How well do first-principles methods describe Li2LaTa2O7 (I4/mmm)?

Volume. Calculations give 11.98 Å³/atom with DFT-r2SCAN. Experiment gives 12.25 Å³/atom (diffraction).